Computed values

| formula | symmetry | case | theory | remark | volume [Å³/atom] | experiment |
|---|---|---|---|---|---|---|
| Cs2O (cesium oxide) | R-3m, no. 166 | - | revPBE+D3(BJ) | doubtful: it relaxed to a cell whose proportions differ from the given one's by over 8% | 35 | volume 33.10 Å³/atom (diffraction) |
| MgPbSn2O6 | R3 | - | DFT (LDA) | - | 13 | - |
| ordered Ga0.6Al0.4Sb | R3m, no. 160 | - | PBE+rVV10L | - | 30 | - |
| wurtzite zinc sulfide | - | ε_biax = -0.5% in the (0001) plane | DFT (PBE) | - | 20 | unstrained ZnS (P63mc): volume 19.81 Å³/atom (diffraction) |
| La2O2Te (lanthanum oxytelluride) | I4/mmm, no. 139 | - | SevenNet-l3i5 (machine-learned potential) | - | 23 | volume 22.13 Å³/atom (diffraction) |
| PbCsCl2Br perovskite | P4/mmm, no. 123 | - | PBEsol+D3(BJ) | - | 36 | - |
| tetragonal perovskite barium titanate | - | -0.5% uniaxial strain parallel to [001] | DFT (PBEsol) | - | 13 | unstrained BaTiO3 (P4mm): volume 12.81 Å³/atom (298 K, diffraction) |
| GaCo3Mn3Ge | P4mm, no. 99 | - | DFT (PBEsol) | - | 11 | - |